First-principles data

- kyawthuite (bismuth antimonate): r2SCAN+rVV10 energy of formation -1.59 eV per atom
- 20-micron zincblende SiC film with a doping level of 4 x 10^15 cm^-3: Quantum ESPRESSO (PBE) (remark: an upper limit) log10 of the tunnelling current at breakdown -20 A/cm²
- lithium-doped ZnO with a dopant concentration of 10^15 cm⁻³, annealed at 750 °C after growth at 1000 °C, an anion share of 0.84 and a hydrogen partial pressure of 10^−1 bar: our DFT code (r2SCAN) (remark: hydrogen from H2 or its compound with the anion, whichever gives it the lower chemical potential) Fermi level at 300 K 0.294 eV, acceptor level 0.234 eV, supersaturation -1.87 eV
- Rb2RaH4 [I-42d]: r²SCAN volume 22.6 Å³ per atom
- hydrogen dissolved in Ir alloyed with 10000 ppm Ru at 400 °C under +0.75 GPa: VASP (PBEsol) (remark: positive pressure is hydrostatic tension) migration barrier 0.507 eV, trap's binding energy 0.0708 eV, log10 of the apparent Sieverts' constant in mol/(m³ Pa^½) -6.15, log10 of the permeability in mol/(m s Pa^½) -16.49
- barium gallate (BaGa2O4) [P21]: HSE calculated least direct gap 4.95 eV
- Si: silicon with 1 B and 2 Sb added, and 2 Si removed, structure b77e7e: our DFT code (PBEsol) energy from the start -0.09 eV
- Ag2IBr [I41/amd]: r2SCAN+rVV10 volume 25.8 Å³ per atom
- Cs2CdS2 [I4/mmm], neutral cadmium monovacancy: r2SCAN+rVV10 change of the net moment by a vacancy 0.00 μB
- CaAl4O7 [C2/c], ion: Mn2+: a hybrid's calculation of manganese's light (HSE06 ΔSCF on r2SCAN+U's structure, scaled to measurement) energy of Mn²⁺'s emission 2.26 eV
- Mo3B2S9 [P-62m]: r2SCAN+rVV10 volume 18.1 Å³ per atom
- CaSc2O4 [Pnma]: r²SCAN calculated least direct gap 4.03 eV